Computed values

Task: estimate the DFT (PBE) result for rhombohedral CaGeSi in R3m, No. 160.
Answer: elastic stiffness c13 23.35 GPa, elastic stiffness c33 118.5 GPa, elastic stiffness c44 40.11 GPa, Hill-averaged Poisson ratio 0.196, isotropic aggregate V_P 5.815 km/s and polycrystalline transverse sound velocity 3.576 km/s

Q: What does DFT (PBEsol) give for Zn replacing Ga (site 5 of 5) in monoclinic Ga5As4Sb in Cm, No. 8 (1 in 15)?
A: The lattice constant b is 4.062 Å, the lattice parameter c is 16.76 Å, the average nearest-neighbor distance at the 4-coordinate dopant site is 2.441 Å and the volume change per atom is -0.911 %.

Task: estimate the DFT (PBE) result for the (100) surface of PdNiGe in P4/nmm (3.6 Å film).
Answer: vacuum work function 4.73 eV

Task: estimate the MS2 result for a neutral vacant N site (site 2 of 3) in rhombohedral Hf4TiN5 in R-3m, No. 166 (30-atom cell, from the pure elements) (remark: doubtful: it includes the strain energy of another functional's geometry).
Answer: E_f 3.46 eV

Q: What does DFT (PBE) give for the (100) surface plane of orthorhombic TiPtSiGe in Pmn2_1, No. 31 (3.7 Å film)?
A: The EA is 4.06 eV.

Q: What does MACE-MPA-0 (machine-learned potential) give for orthorhombic MgZnSiS4 in Imma, No. 74?
A: The elastic-constant Debye temperature T_D is 374.0 K.

Task: estimate the DFT (PBEsol) result for the (10-10) surface plane of 2H-AlP (13.4 Å film).
Answer: E_vac − E_VBM 5.70 eV

Q: What does HSE06@PBE give for the (10-10) surface plane of hexagonal MgS in P6_3mc, No. 186 (10.5 Å film)?
A: The calculated lowest direct band-gap energy E_dir is 1.362 eV.

Q: What does DFT-LDA give for TaZr3Si4 in Pm?
A: The mean interatomic distance between tantalum and its 7 nearest neighbouring atoms is 2.671 Å.

Q: What does r2SCAN meta-GGA give for rhombohedral Pb2SeTe in R-3m, No. 166?
A: The calculated energy gap is 0.78 eV.
As measured, PbSe0.5Te0.5 (alloy, Fm-3m) has a band gap of 0.3 eV (300 K, optical gap).

Task: estimate the DFT (PBE) result for the (001) surface plane of ferrite (Fe) (12.7 Å film).
Answer: total magnetic moment per atom 2.45 Bohr magnetons per atom

Task: estimate the HSE06@PBE result for monoclinic ZnIn2Te3Se in Cm, No. 8.
Answer: calculated energy gap 1.25 eV

Q: What does DFT (PBE) give for an ultrathin sheet of HfZrS2Te2?
A: The vacuum work function is 5.04 eV.

Task: estimate the MACE-MPA-0 (machine-learned potential) result for Mg9ZnCd2O12 in C2/m.
Answer: average volume per atom 10.4 A^3/atom

Task: estimate the rev-vdW-DF2 result for Sn8Se5S3 in Cm.
Answer: direction-averaged hole mass m_h (harmonic mean) 0.300 m₀ and formation energy referenced to the Pnma phases of SnS and SnSe 6.020 meV atom⁻¹

Task: estimate the DFT (PBE) result for a neutral vacant Ir site in tetragonal Ir2Pd in I4/mmm, No. 139 (27-atom cell).
Answer: average displacement of first-nearest-neighbor atoms away from the defect site -0.051 Å and largest host-atom relaxation distance 0.115 Å

Q: What does MACE-MPA-0 (machine-learned potential) give for a neutral vacant O site (site 2 of 4) in monoclinic HfSn3O8 in P2/m, No. 10 (24-atom cell, from the pure elements)?
A: The E_f is 4.21 eV.

Q: What does Stillinger-Weber (force field) give for Cd2HgZnS4 in Amm2?
A: The average volume per atom is 23.6 A^3/atom.

Task: estimate the DFT (PBEsol) result for vanadium replacing Nb (site 2 of 2) in tetragonal TiTaNb2C4 in P4mm, No. 99 (1 in 8).
Answer: density of states within about 0.4 eV of the Fermi energy 0.342 states/eV per atom

Q: What does DFT (PBEsol) give for B substituting for N (next to 1 Hf and 5 Ti) in TiHfCN in P4mm (1 in 8)?
A: The substitutional energy is 2.76 eV.

Q: What does DFT (PBEsol) give for Na6ZnSe3S in P63mc?
A: The E_f is -1.01 eV per atom.

Q: What does PBE+D3(BJ) give for NbSe2 in P63/mmc?
A: The average volume per atom is 20.5 A^3/atom.
Measurements on it find a volume of 21.44 Å³/atom (diffraction).

Q: What does DFT (PBEsol) give for the (100) surface plane of orthorhombic Li2Mg in Cmcm, No. 63 (12.2 Å film)?
A: The vacuum work function is 3.43 eV.

Q: What does r2SCAN+D3(BJ) give for Cd replacing Ti in alpha-TiCl3 (12.5% Cd) (remark: doubtful: the average over energy may be far from the value at the Fermi level itself, and can even change the other way)?
A: The density of states within about 0.4 eV of the Fermi energy is 0.305 states/eV per atom and the spin polarization near E_F is 98.94 %.

Task: estimate the PBEsol+D3(BJ) result for orthorhombic CdZn2Se3 in Imm2, No. 44.
Answer: average volume per atom 23.9 A^3/atom

Task: estimate the DFT (PBE) result for the (110) surface plane of AlAs (18.2 Å film).
Answer: E_vac − E_VBM 5.31 eV
Experiment gives AlAs (F-43m) an ionisation energy of 6 eV.

Task: estimate the SevenNet-0+D3(BJ) (machine-learned potential) result for an ultrathin sheet of 1T-SnSe2 (1 layer).
Answer: cleavage energy 0.33 J/m²

Q: What does rVV10 give for an ultrathin sheet of rhombohedral MnFeP2Te6 in R3, No. 146 (2 layers)?
A: The cleavage energy is 0.45 J/m².

Task: estimate the r2SCAN+rVV10 result for the (0001) surface of alpha-quartz SiO2 in P3221 (5.5 Å film).
Answer: EA 4.78 eV
Measurements on SiO2 (amorphous) find an electron affinity of 0.9 eV (300 K, approximate).

Q: What does DFT (PBE) give for the (010) surface plane of orthorhombic GaAlSb2 in Pmc2_1, No. 26 (15.2 Å film)?
A: The surface formation energy is 0.46 J/m².

Task: estimate the PET-MAD-S 1.6 (machine-learned potential) result for the (11-20) surface plane of hexagonal TiMoN2 in P-6m2, No. 187 (4.3 Å film).
Answer: surface formation energy 2.42 J/m²

Q: What does AM05 give for half-Heusler ScAuSn in F-43m, No. 216 (remark: doubtful: the gap is so narrow that the bands may be crossed or inverted)?
A: The calculated energy gap is 0.14 eV.